Crystal	Symmetry	System	Method	Result	experiment
TlGaBiI	P6₃mc	-	PET-OMAD-S (machine-learned potential)	shear modulus (Hill average) 7.59 GPa; Young's modulus (Hill average) 20.83 GPa; elastic constant C11 35.86 GPa; elastic constant C12 28.68 GPa; elastic constant C13 13.23 GPa; elastic constant C33 64.04 GPa	-
BaCa₂Sb₂	Cmc2₁	-	MACE-MPA-0 (machine-learned potential)	shear modulus (Hill average) 17.87 GPa; Young's modulus (Hill average) 45.04 GPa	-
Na₆SbAsO₈	P23	-	MACE-MPA-0 (machine-learned potential)	shear modulus (Hill average) 14.08 GPa; Young's modulus (Hill average) 38.30 GPa; elastic constant C11 91.99 GPa; elastic constant C12 22.29 GPa; elastic constant C44 6.86 GPa; Poisson's ratio (Hill average) 0.360	-
PtCo2Ni	P3m1	-	PET-OMat-S (machine-learned potential)	shear modulus (Hill average) 90.99 GPa; Young's modulus (Hill average) 238.2 GPa; elastic constant C11 364.4 GPa; elastic constant C12 152.4 GPa; elastic constant C13 122.0 GPa; elastic constant C33 350.6 GPa	-
SnSiO₄	Cmmm	at the lattice parameters of SnGeO₄	PBEsol	shear modulus (Hill average) 102.5 GPa; Young's modulus (Hill average) 253.2 GPa	-
LiRuN	P63mc	-	TPSS	shear modulus (Hill average) 30.75 GPa; Young's modulus (Hill average) 83.81 GPa; elastic constant C11 255.2 GPa; elastic constant C12 201.3 GPa; elastic constant C13 37.30 GPa	-
InSbSe₂Te	R3m	-	PBE+D3(BJ)	shear modulus (Hill average) 14.05 GPa; Young's modulus (Hill average) 37.51 GPa; elastic constant C11 78.71 GPa; elastic constant C12 35.01 GPa; elastic constant C13 24.98 GPa	-
zinc-blende ZrC	-	-	PBE	shear modulus (Hill average) 36.91 GPa; Young's modulus (Hill average) 102.2 GPa; elastic constant C11 175.2 GPa; elastic constant C12 132.6 GPa; elastic constant C44 53.34 GPa	ZrC (Fm-3m): Young's modulus = 400 GPa (298 K); ZrC (face-centred cubic, Fm-3m): shear modulus = 173 GPa
Cs₂HgTe	Fm3̄m	-	PET-OMAD-S+D3(BJ) (machine-learned potential)	shear modulus (Hill average) 7.84 GPa; Young's modulus (Hill average) 20.52 GPa; elastic constant C11 21.38 GPa; elastic constant C12 16.03 GPa; elastic constant C44 15.51 GPa; Poisson's ratio (Hill average) 0.308	-
TiTaW₂	P4/mmm	-	EAM (force field)	shear modulus (Hill average) 100.8 GPa; Young's modulus (Hill average) 262.1 GPa; elastic constant C11 366.4 GPa; elastic constant C12 119.6 GPa; elastic constant C13 168.1 GPa; elastic constant C33 322.7 GPa	-
CaTiMn₄Si₄	C2/m	-	PET-OMat-S (machine-learned potential)	shear modulus (Hill average) 61.21 GPa; Young's modulus (Hill average) 158.6 GPa	-
Li₃Hf₂Ir₃B	R3m	-	PET-OMat-S (machine-learned potential)	shear modulus (Hill average) 65.66 GPa; Young's modulus (Hill average) 171.5 GPa; elastic constant C11 280.9 GPa; elastic constant C12 99.99 GPa; elastic constant C13 83.49 GPa; elastic constant C33 236.4 GPa	-
Au₂GaSn₂Sb	P4̄m2	-	MACE-MPA-0 (machine-learned potential)	shear modulus (Hill average) 5.15 GPa; Young's modulus (Hill average) 15.07 GPa; elastic constant C11 78.85 GPa; elastic constant C12 67.19 GPa; elastic constant C13 55.15 GPa; elastic constant C33 93.04 GPa	-
Pd₄Pt₂Si₃	Amm2	-	PET-OMat-S (machine-learned potential)	shear modulus (Hill average) 50.77 GPa; Young's modulus (Hill average) 139.4 GPa	-
InGa₂Al₃N₆	P31m	-	r2SCAN	shear modulus (Hill average) 108.0 GPa; Young's modulus (Hill average) 273.1 GPa; elastic constant C11 349.0 GPa; elastic constant C12 131.0 GPa; elastic constant C13 100.9 GPa	-
HfO₂	P3̄m1	-	rev-vdW-DF2	shear modulus (Hill average) 51.29 GPa; Young's modulus (Hill average) 126.3 GPa; elastic constant C11 381.1 GPa; elastic constant C12 84.71 GPa; elastic constant C13 14.02 GPa	HfO2 (P21/c): shear modulus = 109.2 GPa (powder, sonic resonance at room temperature); HfO2 (phase not stated): Young's modulus = 220 GPa